compound	symmetry	system	experiment	functional	remark	result
rhombohedral SrSbSe₃	R-3	2D sheet, 2L	-	PBE+rVV10L	-	calculated minimum direct band gap 1.591 eV
tetragonal SrHfO3	I4/mcm	-	SrHfO3 (cubic perovskite, Pm-3m): band gap 6.1 eV	GGA-PBEsol	-	calculated energy band gap 3.97 eV
tetragonal germanium disulfide	I-42d	neutral germanium-site vacancy, germanium-rich, 30 atoms/cell	-	PET-MAD-S 1.6+D3(BJ) (machine-learned potential)	-	formation enthalpy 2.97 eV
hexagonal K₃Sb (potassium antimonide)	P6₃/mmc	-	volume 42.02 Å³/atom (diffraction)	r²SCAN	-	volume per atom 43.1 Å3/atom
monoclinic ordered CoAgSi₀.₅Ge₁.₅	Pm	-	-	LDA (VWN)	doubtful: it includes the strain energy of another functional's geometry	ΔH_mix relative to CoAgSi₂ (Pmc21) and CoAgGe₂ (Pmc21) -3.435 meV per atom
orthorhombic ordered W₀.₅Mo₀.₅Si₂	Cmmm	-	-	PET-MAD-S 1.6 (machine-learned potential)	-	volume per atom 13.3 Å3/atom
trigonal Sr₂H₃I	P-3m1	tellurium dopant on an iodine site, 1-in-4 replacement	-	HSEsol	doubtful	net magnetic moment of the simulation cell (spin only) 0.498 Bohr magnetons; largest on-site spin moment 0.098 Bohr magnetons
LaB2C2	C2/m	neutral B-on-C antisite, 30-atom cell, from the pure elements	-	GGA-PBE	-	formation enthalpy 0.86 eV
hexagonal NbS₂ (niobium disulfide)	P6₃/mmc	2D sheet, number of layers: 1	-	PBE+D3(BJ)	-	ΔHf -1.06 eV per atom
orthorhombic FeB (iron monoboride)	Pnma	(001) facet, 5.9 Å thin film	FeB (Pnma): work function 3.6 eV	GGA-PBE	-	workfunction 4.72 eV
spinel MgRh₂O₄	-	neutral rhodium-site vacancy, cell size N_atoms = 28	-	GGA-PBE	-	largest on-site spin moment 0.165 Bohr magnetons
hexagonal MgYTl	P-62m	-	-	GGA-PBE	-	average DOS within approximately ±0.4 eV of the Fermi level 0.346 states/eV per atom